Crystal  Space group  Case  Method  Result  expt.
ScAgZnAl  F-43m  on the lattice of ScCuZnAl  PET-OMAD-S (machine-learned potential)  lowest optical phonon at the zone centre (negative if imaginary) 145.7 cm⁻¹  -
Mg3Hf2TiIr3Al3  Imm2  +1.5% biaxial strain in the (001) plane  PBEsol  lowest optical phonon at the zone centre (negative if imaginary) 74.17 cm⁻¹  -
Ba₂LaSbO₆  C2/m  using the Ba₂LaBiO₆ cell parameters  r2SCAN  lowest optical phonon at the zone centre (negative if imaginary) 33.31 cm⁻¹; mean electronic relative permittivity 4.009; long-wavelength refractive index (mean over directions) 2.002  -
KNaPH  P3m1  -  MACE-MPA-0 (machine-learned potential)  lowest optical phonon at the zone centre (negative if imaginary) 79.08 cm⁻¹  -
Mg₄LaCd  P4/mmm  -  HISS  lowest optical phonon at the zone centre (negative if imaginary) 63.18 cm⁻¹  -
Cd₄Zn₃S₆Se  R3m  biaxially strained by +1% in the (0001) plane  PBEsol  lowest optical phonon at the zone centre (negative if imaginary) 24.76 cm⁻¹  -
BeCd₂SeTe₂  P3m1  -  PET-OMAD-S (machine-learned potential)  lowest optical phonon at the zone centre (negative if imaginary) 26.71 cm⁻¹  -
Sn2Cd2SSe3  R3m  -  PBEsol  lowest optical phonon at the zone centre (negative if imaginary) 48.94 cm⁻¹  -
magnesium germanium arsenide  I4̄2d  external pressure of 3 GPa  Hartree-Fock  lowest optical phonon at the zone centre (negative if imaginary) 101.0 cm⁻¹  -
V₃Ru₂Ir  C2/m  -  r2SCAN  lowest optical phonon at the zone centre (negative if imaginary) -50.57 cm⁻¹  -
CaMgPd2O6  Amm2  -  r2SCAN+D3(BJ)  lowest optical phonon at the zone centre (negative if imaginary) 123.0 cm⁻¹; mean electronic relative permittivity 8.280; long-wavelength refractive index (mean over directions) 2.877  -
HfMoSn  I4mm  -  PBEsol  lowest optical phonon at the zone centre (negative if imaginary) 151.8 cm⁻¹  -
trigonal selenium  -  biaxially strained by +4.5% in the (0001) plane  r2SCAN+D3(BJ)  lowest optical phonon at the zone centre (negative if imaginary) 93.40 cm⁻¹; lattice thermal conductivity along the c axis at 300 K 3.129 W/(m K)  unstrained Se (P3121): thermal conductivity = 4.52 W/(m K) (along c, 300 K, compiled reference value)
Pd₂NiIn₄  R3̄m  -  MACE-MPA-0 (machine-learned potential)  lowest optical phonon at the zone centre (negative if imaginary) 63.63 cm⁻¹  -
NbNi₂  Cmcm  +1.6% (001) biaxial strain, out-of-plane dimension fixed  r2SCAN  lowest optical phonon at the zone centre (negative if imaginary) 72.02 cm⁻¹  -
KRb2InCl6  R-3  on the lattice of Cs2KInCl6  PBEsol  lowest optical phonon at the zone centre (negative if imaginary) 42.51 cm⁻¹; mean electronic relative permittivity 2.620; long-wavelength refractive index (mean over directions) 1.619; birefringence (extraordinary less ordinary index) 0.017  -